HSE predicts that spinel ZnGa<sub>2</sub>O<sub>4</sub> has a κ<sub>L</sub> along the highest-κ<sub>L</sub> direction (BTE, HSE06, 300 K) of 23.34 W/(m K).

r²SCAN predicts that Al<sub>4</sub>SiO<sub>8</sub> (C2/m) has a lattice contribution to the thermal conductivity along a at 300 K (Boltzmann transport, r2SCAN functional) of 17.21 W/(m K), a r2SCAN lattice thermal conductivity κ<sub>L</sub> in the b direction at 300 K from the phonon Boltzmann equation of 41.48 W/(m K), a lattice thermal conductivity along the c axis at 300 K (BTE, r2SCAN) of 22.65 W/(m K), a κ-weighted median phonon MFP (r2SCAN, BTE, 300 K) of 50.4 nm, a Tr(κ<sub>L</sub>)/3 of the isotopically pure material at 300 K (BTE, r2SCAN functional) of 27.88 W/(m K) and a four-phonon contribution to the total scattering rate of heat-carrying phonons at 300 K (BTE, r2SCAN) of 3.4 %.

HSE gives stannite Ag2CdGeSe4 (I-42m) a calculated minimum direct band gap of 0.87 eV.

r²SCAN gives Co3B (I-4) a net magnetization of 1.13 μB per atom. In the lab, Co3B (Pnma) shows a saturation moment per atom of 0.84 μB (printed per 3d atom).

r²SCAN predicts that Mn4GaAl5 (P4/mmm) has a photon-energy span of the hyperbolic band of 0.00 eV, a C* value in CIELAB colour space of 2, a lightness L* of 80.9, a CIELAB red–green component of 1, a b* of 1 and a lowest principal plasma energy of 2.48 eV.

r²SCAN gives Ni<sub>7</sub>Zn<sub>6</sub>Ge<sub>2</sub> (Fd-3m) an atomic volume of 12.2 Å3/atom.

r2SCAN+U predicts that KNaMnO2 (Cccm) has a site magnetic moment (max.) of 3.92 μB, a saturation magnetisation μ_0M_s of 0.00 T and a min(E<sub>non</sub>-FM) − E<sub>FM</sub> of -124 meV per magnetic atom.

phonons at Γ and the response to a field (r2SCAN) predicts that ZnInAsSe (Pmn2<sub>1</sub>) (temperature: 900, bands: hse06, carriers: electrons, doping: 19) has a static dielectric constant ε<sub>s</sub> (AMSET input) of 12.5 and an effective phonon energy for polar optical scattering of 27 meV.

r2SCAN+rVV10 predicts that thortveitite-type In<sub>2</sub>Ge<sub>2</sub>O<sub>7</sub> (C2/m) has an incompressibility of 151 GPa.

a fit to the RPA's screening (on r2SCAN's bands) gives Lu(SeO<sub>3</sub>)Cl (Pnma) an inverse screening length of 1.33 Å⁻¹.

PBE0 gives B2 BaS (remark: without LO-TO splitting) a highest Γ-point phonon frequency of 111 cm^-1. In the lab, BaS (Fm-3m) shows a highest zone-centre phonon of 150 cm⁻¹ (infrared reflection TO mode).

r2SCAN+rVV10 gives LiAu<sub>2</sub>Ga<sub>2</sub> (Pmmn) a modulus of elasticity in shear of 20 GPa and a Young's modulus of elasticity of 57 GPa.

r²SCAN predicts that Ba<sub>2</sub>Sn (Pnma) has a calculated minimum direct band gap of 0.25 eV.

r2SCAN+rVV10 gives Pr2TiO5 (Pnma) an E<sub>f</sub> of -3.63 eV/atom.

r²SCAN gives Ta<sub>4</sub>FeGa (P4/mcc) an atomic volume of 16.4 Å3/atom.

r²SCAN gives the (110) A15 Nb<sub>3</sub>Au surface a surface energy σ of 2.52 J/m².

r²SCAN gives Cu<sub>3</sub>NbSe<sub>2</sub>S<sub>2</sub> (Cmm2) a net magnetization of 0.00 μB per atom.

r²SCAN predicts that LaPr<sub>3</sub>Ga<sub>4</sub>O<sub>12</sub> (Pm) has a lattice contribution to the thermal conductivity along a at 300 K (Boltzmann transport, r2SCAN functional) of 6.17 W/(m K), a r2SCAN lattice thermal conductivity κ<sub>L</sub> in the b direction at 300 K from the phonon Boltzmann equation of 5.06 W/(m K), a lattice thermal conductivity along the c axis at 300 K (BTE, r2SCAN) of 4.71 W/(m K), a κ-weighted median phonon MFP (r2SCAN, BTE, 300 K) of 44.8 nm, a Tr(κ<sub>L</sub>)/3 of the isotopically pure material at 300 K (BTE, r2SCAN functional) of 5.32 W/(m K) and a four-phonon contribution to the total scattering rate of heat-carrying phonons at 300 K (BTE, r2SCAN) of 5.0 %.

r2SCAN+rVV10 gives CsLa<sub>3</sub>Te<sub>4</sub> (P6<sub>3</sub>/mmc) an incompressibility of 39 GPa.

HSE predicts that Zn(OH)2 (P212121) has a κ<sub>L</sub> along the highest-κ<sub>L</sub> direction (BTE, HSE06, 300 K) of 7.25 W/(m K).

derived from AMSET without the carriers' screening of phonons (r2SCAN's bands fitted to HSE06's, with spin-orbit coupling), and from the phonons' Boltzmann equation (r2SCAN) predicts that YVNi<sub>2</sub>Sn<sub>2</sub> (R3m) has a p-type zT_max at 600 K with κ<sub>lat</sub> extrapolated from 300 K of 0.702.

optB86b-vdW predicts that SrTl<sub>2</sub> (P6<sub>3</sub>/mmc) has an E<sub>f</sub> of -0.38 eV/atom.

r2SCAN+U predicts that MgNi<sub>2</sub>O<sub>4</sub> (I4<sub>1</sub>/amd) has a modulus of elasticity in shear of 64 GPa and a Young's modulus of elasticity of 171 GPa.

r2SCAN+rVV10 predicts that the (111) Ta<sub>13</sub>W<sub>3</sub> surface (Amm2) has a surface energy σ of 3.05 J/m².

linear response in r2SCAN gives Y<sub>5</sub>Ge<sub>3</sub> (P6<sub>3</sub>/mcm) a λ<sub>ep</sub> of 0.28.

r2SCANh gives spinel MgRh<sub>2</sub>O<sub>4</sub> a net magnetization of 0.00 μB per atom.

r²SCAN gives the (112) Ca<sub>7</sub>SnN<sub>6</sub> surface (Ibam) a surface energy σ of 1.13 J/m².

strained cells' stresses (r2SCAN) gives tetragonal AgGaS<sub>2</sub> a longitudinal elastic modulus (AMSET input) of 95 GPa.

Boltzmann equation in r2SCAN+rVV10 predicts that In<sub>2</sub>ZrSe<sub>3</sub> (P2<sub>1</sub>/m) has a mean relative phonon linewidth at 300 K (BTE, r2SCAN) of 9.62 %.

Eliashberg theory (on r2SCAN's linear response, with PBEsol's spin-orbit correction) predicts that Sr<sub>10</sub>Bi<sub>4</sub>O<sub>3</sub> (I4/mmm) has a linear specific heat coefficient γ<sub>el</sub> (r2SCAN, incl. any SOC correction) of 19.65 mJ/(mol K²), an anisotropic Eliashberg T<sub>c</sub> (r2SCAN, with any spin-orbit correction) of 0.0 K, an electron-phonon mass enhancement parameter λ at the r2SCAN level, after any spin-orbit coupling correction of 0.30, an isotropic Eliashberg T<sub>c</sub> (r2SCAN, SOC-corrected where applicable) of 0.0 K, a twice the first moment of the Eliashberg function α²F(ω) of 65.8 meV² and a logarithmic moment ω<sub>log</sub> of the Eliashberg spectral function at the r2SCAN level, after any spin-orbit correction of 9.3 meV.

r²SCAN gives Y<sub>8</sub>P<sub>4</sub>S<sub>3</sub> (C2/m) an incompressibility of 86 GPa.

r²SCAN predicts that the (10-2) Mg(BrO<sub>3</sub>)<sub>2</sub>·H<sub>2</sub>O surface (P2<sub>1</sub>/c) (remark: perhaps lowered by a distortion) has a surface energy σ of 0.24 J/m².